Simulation summary

Task: estimate the r²SCAN+rVV10 result for CsSbBr6 (space group R-3m, No. 166).
Answer: volume per atom 35 Å^3/atom

Task: estimate the r²SCAN+U result for Fe2NiSbO6 (space group P1, No. 1).
Answer: volume per atom 11 Å^3/atom

In experiments on PtHfSi (Pnma), the volume is 15.91 Å³/atom (diffraction).
Q: What does r2SCAN give for PtHfSi (space group P2_1/m, No. 11)?
A: The volume per atom is 16 Å^3/atom.

Task: estimate the r²SCAN+U result for NaMn2F6 (space group Cmmm).
Answer: volume per atom 13 Å^3/atom